Within B3LYP, triclinic CsCuS6 (P-1, no. 2) (remark: it relaxed far from the starting structure) is found to have a length of lattice vector a of 7.927 Å, a b of 16.490 Å, a c of 11.528 Å, an angle between the b and c axes of 76.27 deg, an interaxial angle β of 83.10 deg and a γ of 82.19 deg.

tetragonal Tl2TeBr6 (P4/mnc, no. 128) was studied in rVV10, where its length of lattice vector a equals 7.317 Å and its c equals 11.179 Å. When it is measured, a = 7.468 Å (X-ray powder diffraction).

Within rVV10, CsCl-type CsBr is found to have a length of lattice vector a of 4.278 Å. Experimentally, it has a = 4.296 Å (CsCl type).

Within LAK, KAg2PS4 (I-42m) is found to have a length of lattice vector a of 6.748 Å and a c of 8.359 Å. Experimentally, KAg2PS4 (I-42m) has a = 6.598, c = 8.155 Å (single crystal, 293 K, single-crystal X-ray diffraction).